## TiVO4 [I-4m2], -2.4% biaxial strain in the (110) plane
DFT-PBEsol results
lattice strain Δd/d_0 of the (110) planes: 2.477 %

## monoclinic Sc5AlN6 (scandium aluminum nitride) [C2/m]
DFT-PBEsol results
compression modulus: 217 GPa

## hexagonal barium [P6_3/mmc]
DFT-PBEsol results
remark: doubtful
average Fermi velocity: 2.008 10⁵ m/s

## 2H-germanium, -2.4% biaxial strain in the (0001) plane
Tersoff (force field) results
V/N: 21.8 Å^3/atom
measured: unstrained Ge (Fd-3m): volume = 22.63 Å³/atom (298 K, diffraction)

## tetragonal niobium nitride [I4_1md]
DFT-PBE results
wavenumber of the lowest-lying optical phonon at the Brillouin zone centre (negative if imaginary): 215.2 cm-1

## rhombohedral CsCrS2 (cesium chromium sulfide) [R-3m]
DFT (r2SCAN) results
magnetic moment per atom: 0.75 μ_B/atom

## monoclinic GeCN2O [P2_1], +0.75% shear strain between [100] and [010]
PET-MAD-S 1.6 (machine-learned potential) results
total energy per atom referenced to zero strain: 0.204 meV/atom
shearing stress (τ): 0.880 GPa

## orthorhombic HfCoSi2 (hafnium cobalt silicide) [Pmmm]
DFT-PBEsol results
formation energy: -0.46 eV atom⁻¹

## FeNi2ZnAl2 [Pm]
PET-OMat-S (machine-learned potential) results
remark: without LO-TO splitting
top zone-centre optical mode: 360 cm-1

## orthorhombic SbTaN2O [Fmmm]
DFT-PBE results
computed minimum direct band gap: 0.426 eV

## hexagonal HfMoN2 (hafnium molybdenum nitride) [P-6m2]
optB88-vdW results
V/N: 10.9 Å^3/atom

## SiO2 [Fd-3m]
GW (G0W0 from PBE) results
computed E_gap: 8.48 eV
measured: SiO2 (amorphous, fused silica): band gap = 9.0 eV (298 K)

## AuAlTeSe [Pmm2]
PET-OMAD-S+D3(BJ) (machine-learned potential) results
V/N: 22.3 Å^3/atom

## CuInO2 [P4mm]
PBEsol+D3 results
remark: doubtful: it includes the strain energy of another functional's geometry
formation energy: -0.74 eV atom⁻¹

## gallium antimonide-I
DFT-PBE results
remark: without LO-TO splitting
top zone-centre optical mode: 210 cm-1
measured: highest zone-centre phonon = 226 cm⁻¹ (by Raman scattering, on a bulk sample)

## AgCd [Pm-3m]
PBE+D3(BJ) results
electronic density of states near the Fermi level (within about 0.2 eV): 0.246 states/eV per atom
average Fermi velocity: 14.93 10⁵ m/s
Hill shear modulus: 21.57 GPa
E_VRH: 60.02 GPa
c11: 95.57 GPa
c12: 90.28 GPa

## rhombohedral LuSF [R-3m]
PW91 results
computed E_gap: 2.28 eV

## tetragonal Al2TlCSb [P4mm]
rSCAN results
computed E_gap: 0.00 eV

## hexagonal close-packed nickel, spins ferromagnetic
DFT-PBEsol results
electronic density of states near the Fermi level (within about 0.4 eV): 1.662 states/eV per atom
spin polarization around the Fermi energy: -69.50 %
highest spin moment of any atom: 0.674 Bohr magnetons
measured: Ni (fcc, Fm-3m): ordered moment = 0.6 μB (for Ni, 0 K, neutron diffraction)

## MgCd2ZnTe4 [I-4], +1% biaxial strain in the (001) plane, other dimensions held
HSE06@PBE results
computed minimum direct band gap: 1.711 eV

## hafnium disulfide, 2D sheet, +4% uniaxial strain along a shortest lattice vector
hybrid DFT (HSE06) results
ionization potential: 6.84 eV

## AlB2P2As [P3m1], +3% biaxial strain in the (10-10) plane
DFT-PBEsol results
electronic density of states near the Fermi level (within about 0.2 eV): 0.261 states/eV per atom
total energy per atom referenced to zero strain: 22.48 meV/atom
average in-plane stress (σ_xx + σ_yy)/2 (tensile > 0): 7.849 GPa

## monoclinic ordered SnSe0.5Te0.5 [Cm], -1.5% uniaxial strain along [001]
MACE-MPA-0 (machine-learned potential) results
total energy per atom referenced to zero strain: 0.698 meV/atom
σ (uniaxial, tension positive): -0.482 GPa

## monoclinic Zr3NbMo2N6 (zirconium niobium molybdenum nitride) [Cm], -1% biaxial strain in the (010) plane
DFT (r2SCAN) results
longest Mo–X distance (X = first-shell neighbor): 2.358 Å
lattice strain Δd/d_0 of the (010) planes: 0.612 %

## tetragonal TiYAl2O6 (titanium yttrium aluminum oxide) [P4/mmm], at 20 GPa
WC results
electronic density of states near the Fermi level (within about 0.2 eV): 0.245 states/eV per atom
spin polarization around the Fermi energy: 99.39 %
highest spin moment of any atom: 0.992 Bohr magnetons

## TaWMo2S8 [P-6m2]
GFN1-xTB (tight binding) results
compression modulus: 58 GPa

## Rb [Im-3m]
r2SCAN+D3(BJ)+SOC results
c44: 1.91 GPa
Poisson's ratio (Voigt–Reuss–Hill average): 0.333
measured: C44 = 1.7 GPa (bcc, 298 K), Poisson's ratio = 0.29 (bcc)

## NaScTe2 [I4/mcm]
DFT-PBEsol results
V/N: 29.8 Å^3/atom

## TaMo4 [Fmmm]
DFT-PBE results
V/N: 16.2 Å^3/atom

## rhombohedral LaLuAl2O6 (lanthanum lutetium aluminum oxide) [R32], +2% biaxial strain in the (0001) plane
PBE+D3(BJ) results
harmonic mean of the directional hole effective masses: 0.925 m0

## orthorhombic Gd2RhAs3 (gadolinium rhodium arsenide) [Pnma]
PBE+U results
V/N: 22.5 Å^3/atom

## cubic Laves phase PbAu2
PET-OMat-S (machine-learned potential) results
formation energy: -0.09 eV atom⁻¹
measured: formation enthalpy = -9.3 kJ/mol (298 K, drop solution calorimetry in liquid lead)